Calculated properties

NbIrRbO6 (Cm) | DFT (r2SCAN) | rigidity modulus: 59 GPa | Young's modulus E: 148 GPa
aluminium oxide (Al2O3) (Cmc2_1) | DFT (r2SCAN) (remark: without LO-TO splitting) | top zone-centre optical mode: 1050 cm-1 [measured: Al2O3 (corundum, R-3c): highest zone-centre phonon 751 cm⁻¹ (ceramic, Raman backscattering)]
W2Ba3O9 (R-3c) | DFT (r2SCAN) | volume: 14.9 Å^3/atom [measured: volume 14.80 Å³/atom (diffraction)]
VP2O6 (C2/c) | r²SCAN+U | highest magnetic moment on any atom: 2.24 μB | saturation magnetic polarisation J_s: 0.00 T | E(lowest non-FM order) − E(FM): -55 meV per magnetic atom